compound	symmetry	system	experimental value	functional	remark	calculated band gap [eV]
Ni3Pt2Fe3Mn2	No. 99	(110) facet, 3.7 Å thick	-	DFT-PBEsol	not the ground state	0.0
Sc4GeO8	C2/m	(100) surface, 5.0 Å film	-	HSEsol	-	4.2
La8As3PSe4	No. 5	-	-	AM05	-	0.0
potassium bismuth sulfide (KBiS2)	No. 164	(10-10) facet, 14.0 Å thick	KBiS2 (R-3m): optical gap 1.55 eV (at room temperature, by diffuse reflectance, on a powder)	DFT-HSE06	-	2.2
In2Sr2O5	-	(100) thin film, thickness ≈ 14 Å, indices referred to the ordered cell, Ca substituted for the outermost Sr	-	DFT-HSE06	-	2.6
half-Heusler RhHfAs	-	-	-	DFT-HSE06	-	1.0
BeZn3HgTe5	P1	-	-	DFT-HSE06	-	2.0
Pt4Sc2SiGe	No. 38	-	-	MS1	-	0.0
SnAg4Pd	No. 12	-	-	HSE12s	-	0.0
AlGa2InO6	No. 148	-	-	HSE03	-	4.2
SnSiGe2C4	I212121	-	-	evGW@r2SCAN	-	2.1
Ni4TiZr2Si4	No. 44	-	-	BEEF-vdW	-	0.0